Compound & Space group & System & experiment & Theory & Remark & Result \\
\hline
Cs2Li2O4Th & C2/m, No. 12 & - & - & LDA & - & formation enthalpy -2.6 eV atom⁻¹ \\
GeNbY & P4/nmm, No. 129 & - & - & r2SCAN & - & formation enthalpy -0.7 eV atom⁻¹ \\
O6V2Zn & C2, No. 5 & - & - & PBEsol & doubtful: a label or description may not fit the structure that was computed & volume 13 Å³/atom \\
LuNbO4 & F-43m, No. 216 & - & - & WC & - & min. optical phonon freq. at Γ (imag. as negative) 37.66 1/cm \\
Mo2Pb3Sb & Fmm2, No. 42 & in the Mo2Sn3Sb lattice & - & PET-OMat-S (machine-learned potential) & without LO-TO splitting & highest optical phonon frequency at Γ 216 1/cm \\
MgCdZn2S4 & P-42m & +2% biaxial strain in the (001) plane & - & DD-r2SCANH & - & calculated direct gap Eg,dir 3.680 eV \\
AuH2Li & R-3m, No. 166 & - & - & PBEsol & - & C44 21.87 GPa; Poisson's ratio from the Hill-averaged bulk and shear moduli 0.284; longitudinal sound speed in the polycrystalline material 2.918 km s⁻¹; polycrystalline shear wave velocity 1.602 km s⁻¹; elastic-constant Debye temperature TD 246.6 K \\
Cd2CsMg2P3 & R-3m, No. 166 & - & - & SCAN+rVV10 & - & hole effective mass mh* harmonically averaged over directions 0.189 m₀ \\
CrNbO6Sr2 & C2/m, No. 12 & at 6 GPa & - & HSE12 & not the ground state & net magnetization 0.3 μB/atom \\
CdKLiSe2 & P3m1, No. 156 & - & - & r2SCAN & - & volume 26 Å³/atom \\
CdHg3Se2Te2 & R3m, No. 160 & in the Hg3ZnSe2Te2 lattice & - & HSE06 & - & calculated band gap 0.0 eV \\
LiNaS & F-43m, No. 216 & - & - & LDA & doubtful & hole effective mass mh* harmonically averaged over directions 0.849 m₀ \\
Al3N2P & Imm2, No. 44 & biaxial ε∥ = +0.8%, (001) plane & - & PET-OMat-S (machine-learned potential) & - & volume 13 Å³/atom \\
AlB2Ga2N5 & Imm2, No. 44 & - & - & rVV10 & - & bulk modulus B 224 GPa \\
Hf6N2O & P-31m, No. 162 & - & - & r2SCAN+rVV10 & - & electronic DOS in a window of about ±0.2 eV centered on the Fermi energy 0.515 states/eV per atom \\
CrHfN & P4/nmm, No. 129 & - & - & HISS & without LO-TO splitting & highest optical phonon frequency at Γ 599 1/cm \\
TlInCl3 & R3 & - & - & HSE06 & - & calculated band gap 2.7 eV \\
MoS3 & P6_3, No. 173 & - & - & DD-RSH-CAM & - & calculated direct gap Eg,dir 0.960 eV \\
MoS3TaTe & P3m1, No. 156 & biaxial ε∥ = -2%, (0001) plane & - & r2SCAN+D3(BJ) & doubtful: two programs disagree under rVV10 & electronic DOS in a window of about ±0.2 eV centered on the Fermi energy 0.371 states/eV per atom; largest on-site spin moment 0.363 Bohr magnetons; strain energy Es 10.19 meV atom⁻¹ \\
GaPV2O8 & C2/m & - & - & HSE06 & - & volume 11 Å³/atom \\
Ga2Ir & Fm-3m, No. 225 & - & - & LDA & - & bulk modulus B 163 GPa \\
AuGa6La & P4/mmm, No. 123 & - & - & PET-OMat-S (machine-learned potential) & - & min. optical phonon freq. at Γ (imag. as negative) 45.52 1/cm \\
Cs3RbTe2 & P-4m2 & at 0.5 GPa & - & PBEsol & - & min. optical phonon freq. at Γ (imag. as negative) 38.39 1/cm; mean electronic dielectric constant ε∞ 3.681; n∞ (orientational average) 1.919; ne − no 0.001 \\
Ba2SiO4 & I4/mmm & - & Ba2SiO4 (Pnma): volume 15.84 Å³/atom (diffraction) & r2SCAN+D3(BJ) & - & volume 14 Å³/atom \\
Al3Au2 & P-3m1, No. 164 & - & - & r2SCAN & - & electronic DOS in a window of about ±0.2 eV centered on the Fermi energy 0.259 states/eV per atom; direction-averaged Drude plasma frequency 6.841 eV; basal-plane Drude plasma energy ħω_p 7.107 eV; c-axis unscreened plasma energy 6.275 eV; ρ × λ (directional average) 11.80 10⁻¹⁶ Ω m²; ρλ figure of merit for basal-plane transport 11.10 10⁻¹⁶ Ω m² \\
As2Ga4NP & Pm, No. 6 & - & - & r2SCAN & - & average distance from N to its 4 nearest neighbors 2.070 Å; average distance from P to its 4 nearest neighbors 2.323 Å \\
AlSc & P2_1/m, No. 11 & - & - & r2SCAN & - & lattice constant a 3.369 Å; b lattice parameter 4.339 Å; c-axis lattice parameter 5.770 Å; D_calc 2.962 g/cm3; mean NN distance 2.792 Å; average distance from Al to its 9 nearest neighbors 2.898 Å \\
AlInPSb & P222_1, No. 17 & - & - & HSE06 & - & electron effective mass m* 0.13 m₀ \\
ClHORb2 & P2_1/m, No. 11 & - & - & r2SCAN+D3(BJ)-ATM & - & total (electronic + ionic) dielectric constant 6 \\
MgNb2Ru3 & P4/mmm, No. 123 & - & - & mBEEF & - & volume 15 Å³/atom \\
AgBa2CuSb2 & P-6m2, No. 187 & - & - & MACE-MPA-0 (machine-learned potential) & without LO-TO splitting & highest optical phonon frequency at Γ 152 1/cm \\
AuCuPt2 & P4/mmm, No. 123 & - & - & r2SCAN & - & formation enthalpy 0.0 eV atom⁻¹ \\